{"formula": "4H-AlN", "case": "H at an interstitial site (H_i)", "xc": "r2SCAN with HSE06 band edges", "transition level above valence band (+1/-1) [eV]": 3.07, "transition level below conduction band (+1/-1) [eV]": 2.24}
{"formula": "InMg2O6Ta(11-20) surface", "sg": "R3, No. 146", "case": "O termination above 2 O, from the bulk band edges", "xc": "DFT-HSE06", "ionization energy [eV]": 8.0}
{"formula": "monoclinic Ga2O3", "case": "substitutional Sn impurity at the Ga site complexed with a Ga vacancy defect (Sn_Ga–v_Ga)", "xc": "DFT-r2SCAN", "remark": "Sn_Ga–v_Ga can rearrange into a lower defect", "transition level above valence band (0/-2) [eV]": 0.92}
{"formula": "MgGeTe2", "sg": "R-3m", "case": "Te vacancy", "xc": "DFT-HSE06", "remark": "further charges may be stable", "transition level above valence band (+2/0) [eV]": 0.54, "transition level below conduction band (+2/0) [eV]": 0.09}
{"formula": "Ba3V0.2Nb1.8O8", "sg": "R-3m, No. 166", "case": "random alloy", "xc": "DFT-HSE06", "calculated band gap [eV]": 5.7}
{"formula": "Ca2Ni", "sg": "C2/m, No. 12", "xc": "r2SCAN+rVV10", "magnetisation [T]": 0.025, "spin polarisation at Fermi level [%]": -22}
{"formula": "InO12P2STa", "sg": "Cc, No. 9", "case": "In-on-Ta antisite defect (In_Ta)", "xc": "r2SCAN with HSE06 band edges", "remark": "further charges may be stable", "transition level above valence band (-1/-2) [eV]": 2.30, "transition level below conduction band (-1/-2) [eV]": 2.75}
{"formula": "Ca2GeIr2(001) surface", "sg": "C2/c, No. 15", "case": "Ge termination above Ca", "xc": "DFT-r2SCAN", "work function [eV]": 3.5}
{"formula": "β-N4Si3", "case": "substitutional Al impurity at the Si site complexed with O at an interstitial site (Al_Si–O_i)", "xc": "DFT-HSE06", "remark": "the host may rearrange around Al_Si–O_i(-3); shallow levels aren't counted", "lowest stable charge [e]": -3}
{"formula": "γ-Ni31Si12(10-11) surface", "case": "Ni (out of NiSi) termination above Si", "xc": "DFT-r2SCAN", "work function [eV]": 4.8}
{"formula": "AlBa2MgPd2", "sg": "Ibam, No. 72", "xc": "r2SCAN+rVV10", "exfoliation energy [meV/Å²]": 32.6, "exfoliation energy [meV/atom]": 103, "layer states at Fermi level [per eV per atom]": 0.64, "layer work function [eV]": 2.27, "layer thickness between outermost nuclei [Å]": 5.98}
{"formula": "ordered ZrSe0.5S1.5(40-1) surface", "sg": "C2/m, No. 12", "case": "Se termination above S, Zr and S, from the bulk band edges", "xc": "DFT-HSE06", "ionization energy [eV]": 6.5, "observed": "ZrSe0.5S1.5 (alloy, P-3m1): ionisation energy = 6.74 eV ((001) face, photoemission threshold)"}
{"formula": "ZrRhBi", "sg": "F-43m", "case": "(111) surface, ending in Zr over Rh, from the bulk band edges", "xc": "DFT-r2SCAN", "ionization energy [eV]": 3.6}
{"formula": "In3Sc3Se8Zr", "sg": "R-3m, No. 166", "case": "H at an interstitial site (H_i), at the chemical potential limit most favorable to the defect", "xc": "r2SCAN+rVV10 with HSE06 band edges", "formation energy with Fermi level in mid gap [eV]": 1.27}
{"formula": "beta-CaO3Si", "sg": "P-1, No. 2", "case": "substitutional Er impurity at the Ca site (Er_Ca), 2i position, fractional coordinates 0.03, 0.25, 0.01", "xc": "r2SCAN with HSE06 band edges", "unpaired electrons outside 4f shells (charge +1)": 0.00, "unpaired electrons outside 4f shells (charge 0)": 1, "unpaired electrons outside 4f shells (charge -1)": 0.00}
{"formula": "baddeleyite (O2Zr)", "case": "O vacancy defect complexed with a Zr vacancy defect (v_O–v_Zr)", "xc": "DFT-HSE06", "remark": "the host may rearrange around v_O–v_Zr(+2); a lower state of v_O–v_Zr(+2) may be missing", "net spin moment (charge +2) [μB]": 0}
{"formula": "Ba2OTe", "sg": "P4/nmm", "case": "Te on O's site", "xc": "r2SCAN+rVV10 with HSE06 band edges", "remark": "further charges may be stable", "transition level above valence band (+2/0) [eV]": 1.18, "transition level below conduction band (+2/0) [eV]": 1.42}
{"formula": "Ni3PdSi4(120) surface", "sg": "Pmm2, No. 25", "case": "Ni3PdSi4 termination above Ni3PdSi4", "xc": "DFT-r2SCAN", "surface energy [J/m²]": 0.9}
{"formula": "LaInO3", "sg": "P63cm", "case": "(11-20) surface, ending in InO2 over La2O2, from the bulk band edges", "xc": "DFT-r2SCAN", "electron affinity [eV]": 3.2}
{"formula": "CN2OSr2", "sg": "R-3m, No. 166", "case": "N-on-O antisite defect (N_O)", "xc": "r2SCAN with HSE06 band edges", "transition level above valence band (0/-1) [eV]": 2.14, "transition level below conduction band (0/-1) [eV]": 2.77}
{"formula": "Cl3MgRb(10-10) surface", "sg": "P63/mmc, No. 194", "case": "Rb2Cl2 termination above 2 Cl, from the bulk band edges", "xc": "r2SCAN+rVV10", "ionization energy [eV]": 6.6}
{"formula": "GaHoPd(100) surface", "sg": "Pnma, No. 62", "case": "Ho termination above Ho and, on the other side, Ga termination above Pd", "xc": "DFT-r2SCAN", "mean surface energy [J/m²]": 1.41, "mean tensile surface stress averaged over directions [N/m]": 0.8}
{"formula": "Cr2Al", "sg": "I4/mmm", "case": "neutral Cr vacancy, Cr-rich", "xc": "DFT-r2SCAN", "unrelaxed formation energy [eV]": 1.99, "change of net moment [μB]": 3.3}
{"formula": "CuNi3(20-1) surface", "sg": "C2/m, No. 12", "case": "a half-occupied layer of Cu termination above Ni", "xc": "DFT-r2SCAN", "moment within spheres of topmost atoms (Ni) [μB]": 0.86}
{"formula": "Li4O5Se", "sg": "C2/c, No. 15", "case": "Cu at an interstitial site (Cu_i)", "xc": "r2SCAN with HSE06 band edges", "remark": "further charges may be stable", "unpaired electrons (charge +2)": 1, "unpaired electrons (charge +1)": 0.00, "unpaired electrons (charge -1)": 0.00}
{"formula": "CsSe3TmZn", "sg": "Cmcm, No. 63", "case": "substitutional Ba impurity at the Cs site (Ba_Cs)", "xc": "r2SCAN+rVV10 with HSE06 band edges", "remark": "4f levels left out", "transition level above valence band (+1/-1) [eV]": 2.73, "transition level below conduction band (+1/-1) [eV]": 0.33}
{"formula": "wurtzite MgSe", "sg": "P63mc, No. 186", "case": "native Se interstitial (Se_i)", "xc": "DFT-HSE06", "transition level above valence band (+2/+1) [eV]": 0.49, "transition level below conduction band (+2/+1) [eV]": 3.19, "transition level above valence band (+1/0) [eV]": 0.61, "transition level below conduction band (+1/0) [eV]": 3.08, "transition level above valence band (0/-2) [eV]": 2.76, "transition level below conduction band (0/-2) [eV]": 0.92}
{"formula": "In4PbSr3(010) surface", "sg": "Cmcm, No. 63", "case": "2 Sr termination above 2 In", "xc": "DFT-r2SCAN", "surface energy [J/m²]": 0.5}
{"formula": "zincite (OZn)", "case": "substitutional Na impurity at the Zn site complexed with a substitutional S impurity at the O site (Na_Zn–S_O)", "xc": "PBE0", "remark": "Na_Zn–S_O(+5) can rearrange into a lower defect; the host may rearrange around Na_Zn–S_O(+5); Na_Zn–S_O(+5) may not be converged", "transition level above valence band (+5/+3) [eV]": 0.98}
{"formula": "ordered Hf0.5Zr0.5O2", "sg": "Pc, No. 7", "case": "substitutional Y impurity at the Hf site (Y_Hf), atomically ordered alloy", "xc": "DFT-HSE06", "remark": "the host may rearrange around Y_Hf(+1); shallow levels aren't counted", "highest stable charge [e]": 1}
{"formula": "ordered Ga0.2Al0.8P", "sg": "Imm2, No. 44", "case": "native P interstitial (P_i), at the chemical potential limit most favorable to the defect", "xc": "r2SCAN with HSE06 band edges", "formation energy with Fermi level at valence band top (charge +3) [eV]": 2.39, "formation energy with Fermi level at valence band top (charge +2) [eV]": 2.43, "formation energy with Fermi level at valence band top (charge +1) [eV]": 2.38, "formation energy with Fermi level at valence band top (charge 0) [eV]": 3.65, "formation energy with Fermi level at valence band top (charge -1) [eV]": 4.98}
{"formula": "TiCoAs", "sg": "Pnma", "case": "dilute Sr solute", "xc": "DFT-r2SCAN", "remark": "it replaces Ti", "heat of solution at saturation [eV]": 3.58, "change of volume [Å³ per solute atom]": 16.2}